First-principles data

Ba2O4V [I4/mmm] | r²SCAN | volume: 15.2 Å³ per atom
Fe5Hf [F-43m], at 7.5 GPa | r2SCAN+rVV10 | volume: 12.7 Å³ per atom
AlCu2InTe4 [I-42m] | r²SCAN | volume: 28.8 Å³ per atom
ScTe3Tl [Cmc21] | r2SCAN+rVV10 | volume: 33.3 Å³ per atom
TiV5 [P-3m1] | r2SCAN+SOC | volume: 13.8 Å³ per atom
Rb2SnZn2Te4 [C2/m] | PBEsol | volume: 33.1 Å³ per atom
Be4OSe3 [P-43m] | LDA | volume: 13.5 Å³ per atom
Mn2N [P63/mmc] | HSE12s | volume: 8.7 Å³ per atom
NbSi2Ti2 [P4/mbm] | WC | volume: 15.2 Å³ per atom
BCNa [P-6m2] | PBEsol | volume: 9.5 Å³ per atom
KRbPdH2 [Cmcm] | MACE-MPA-0 (machine-learned potential) | volume: 22.7 Å³ per atom
rutile-type calcium bromide | r²SCAN | volume: 33.8 Å³ per atom [experiment: CaBr2 (Pnnm): volume 32.74 Å³/atom (diffraction)]